Computed values

CoRuSi2 (#4), (0 0 1) surface, 9.1 Å thick | DFT-PBE | net magnetic moment μ 0.0 μB per atom
Au3AlGa2Te6 (Cm) | DFT-PBEsol | calculated VBM–CBM gap 0.0 eV
MoSeTe (#160), 2D form, 1 monolayer | DFT (LDA) (remark: doubtful) | electron affinity χ 3.7 eV
AsNb (#109), (1 1 0) surface, 4.9 Å thick | DFT-PBEsol | E_surf 1.8 J m-2
BiSb3Te6 (#8), (0 1 0) surface, 8.5 Å thick | DFT-PBEsol | calculated min. direct gap 0.465 eV [measured: bulk BiSb3Te6 (alloy, R-3m): band gap = 0.17 eV (FTIR absorption edge)]
Ge2NiPd (#25), (1 1 0) surface, 4.8 Å thick | DFT-r2SCAN | work function φ 4.7 eV
GePdPtSi (#11), Ga dopant on a Ge site, 1 out of 8 | DFT-PBEsol | density of states within about 0.4 eV of the Fermi energy 0.261 states/eV per atom
γ-GaSe, 2D form, N = 4 layers | PBE+D3(BJ) (remark: doubtful) | ionisation energy 5.2 eV [measured: GaSe (P-6m2): ionisation energy = 5.4 eV (ultraviolet photoemission in ultrahigh vacuum)]
AlO4P (#4), (0 0 1) surface, 4.5 Å thick | PBE0@PBE | ionisation energy 10.0 eV
BiInS3, Sn substituting for In in a sheet, 1 in 7 | HSE06@PBE (remark: doubtful) | electron affinity χ 4.9 eV
Fe3Ni2 (#12), (1 1 0) surface, 3.8 Å thick | DFT-PBEsol | average nearest-neighbor distance 2.298 Å | slab thickness between the outermost nuclei 2.469 Å | shortest interatomic distance 2.285 Å
GeTeTh (#139), P dopant on a Te site, 1 out of 10 | DFT-r2SCAN | substitution energy E_sub 0.8 eV
MoNbTe4 (#187), neutral vacancy on the Te sublattice (next to 3 Nb), 24-atom supercell, referenced to the pure elements | DFT (LDA) (remark: doubtful: it includes the strain energy of another functional's geometry) | ΔEf 2.2 eV
CdHgSSe (#25) | MACE-MPA-0+D3(BJ) (machine-learned potential) | V/N 27 Å3/atom
Al2AsGaSb2 (#156), (11-20) surface, 8.6 Å thick | DFT-PBEsol | calculated min. direct gap 1.163 eV
theta-NTa (#187) | DFT-HSE06 | calculated VBM–CBM gap 0.0 eV [measured: NTa (ε, hexagonal B35): band gap = 0 eV (a metal, no gap)]
O2Zr, (100) thin film, ≈8-Å-thick layer | DFT-PBEsol | length of lattice vector a 5.050 Å | b-axis length 5.070 Å | average nearest-neighbor distance 2.018 Å | vertical distance between the top and bottom atoms 7.161 Å
Ge3N8Si3 (#174), C dopant on a N site (next to 3 Si), 1 out of 16 | DFT-PBE | substitution energy E_sub 3.2 eV
CN2Nb2Zr (#12), Hf dopant on a Zr site, 1 out of 5 | PET-OMat-S (machine-learned potential) | substitution energy E_sub -0.1 eV
AgSe (#216) | DFT-PBE | density of states within about 0.2 eV of the Fermi energy 0.943 states/eV per atom | Fermi-surface average of vF 4.781 10⁵ m/s
Ga3In5S3Se5 (#1), neutral vacancy on the Se sublattice (site 4 of 5), 32-atom supercell, referenced to the pure elements | PBE+D4 (remark: doubtful: it includes the strain energy of another functional's geometry) | ΔEf 2.4 eV
AgAlCu (#156), (11-20) surface, 5.6 Å thick | PET-MAD-S 1.6 (machine-learned potential) | E_surf 1.2 J m-2
Cd5SSe4 (#44), (1 0 0) surface, 6.5 Å thick | DFT-r2SCAN | ionisation energy 5.9 eV
GeSiO4 (P-421m) | DFT-PBE | calculated largest gap near EF 3.028 eV | calculated E_gap (HOMO-LUMO) 3.028 eV
STi (#194), (10-10) surface, 5.5 Å thick | MACE-MPA-0 (machine-learned potential) | E_surf 0.9 J m-2
BaCuP (#194), Ge dopant on a P site, 1 out of 8 | rSCAN | density of states within about 0.4 eV of the Fermi energy 0.220 states/eV per atom
AlP (Imm2), neutral O interstitial, under -1% of biaxial strain in the (110) plane, 32-atom cell, Al-rich | MACE-MPA-0 (machine-learned potential) | ΔEf -1.8 eV
gamma-CuTi-type AgZr, (1 0 0) surface, 6.9 Å thick | DFT (LDA) | work function φ 3.8 eV
MoW2 (#164), neutral vacancy on the W sublattice, periodic cell with 27 atoms | DFT-PBE | mean outward NN displacement Δr around the defect -0.012 Å | maximum atomic displacement in the host lattice 0.034 Å
GeHf3O8 (C2), neutral O vacancy (site 2 of 4), 24-atom cell, from the pure elements | MACE-MPA-0+D3(BJ) (machine-learned potential) | ΔEf 5.9 eV
BiSbSe4Sn, Cd dopant on a Bi site in a sheet, 1 out of 4 | DFT-PBE (remark: doubtful) | work function φ 5.7 eV
CoNiSi2 (#25), (1 1 0) surface, 4.3 Å thick | r2SCAN+rVV10 (remark: doubtful) | work function φ 5.0 eV